Calculated properties

Cu₃GeO₄ (Cm, monoclinic) was studied in rev-vdW-DF2, where its electronic DOS in a window of about ±0.2 eV centered on the Fermi energy equals 0.527 states/eV per atom.

ScSrB₄C₄ (P4/m, tetragonal) was studied in DFT (PBEsol), where its electronic DOS in a window of about ±0.2 eV centered on the Fermi energy equals 0.126 states/eV per atom.

Ti3NiSi4 (Pm) (+1.5% uniaxial strain along [001], other dimensions held) was studied in DFT (LDA), where its electronic DOS in a window of about ±0.2 eV centered on the Fermi energy equals 0.521 states/eV per atom, its energy relative to the unstrained structure equals 1.789 meV per atom and its stress along the uniaxial loading direction (positive for tension) equals 2.557 GPa.

Within DFT (PBE), BiInAg₆ (Pmm2, orthorhombic) is found to have an electronic DOS in a window of about ±0.2 eV centered on the Fermi energy of 0.314 states/eV per atom.

SiC (P6₃/mmc, hexagonal) was studied in DFT (PBEsol), where its electronic DOS in a window of about ±0.2 eV centered on the Fermi energy equals 0.107 states/eV per atom.

Within DFT (PBEsol), BaSrFeBiO6 (F-43m) (+1% uniaxial strain along [110]) (remark: not the ground state; doubtful) is found to have an electronic DOS in a window of about ±0.2 eV centered on the Fermi energy of 0.089 states/eV per atom and a spin polarisation in the vicinity of the Fermi level of -74.16 %.

When NbN (hexagonal epsilon-NbN, P63/mmc) is measured, the Poisson's ratio is 0.272 (ceramic, 300 K, ultrasonic interferometry) and the longitudinal speed of sound is 8.77 km/s (ceramic, 300 K, ultrasonic interferometry). When NbN (phase not stated) is measured, the shear modulus is 156 GPa (isotropic average). When NbN (ε, hexagonal, P63/mmc) is measured, the Young's modulus is 480 GPa. delta′-NbN was studied in DFT (PBE), where its electronic DOS in a window of about ±0.2 eV centered on the Fermi energy equals 0.317 states/eV per atom, its G_VRH equals 180.8 GPa, its VRH Young's modulus equals 453.1 GPa, its E − E(WC-type) equals 153.9 meV per atom, its Voigt-Reuss-Hill Poisson ratio ν_VRH equals 0.253 and its polycrystalline P-wave velocity equals 8.205 km/s.

Co₆VTa (P6̄m2, hexagonal) was studied in LDA (VWN), where its electronic DOS in a window of about ±0.2 eV centered on the Fermi energy equals 0.950 states/eV per atom.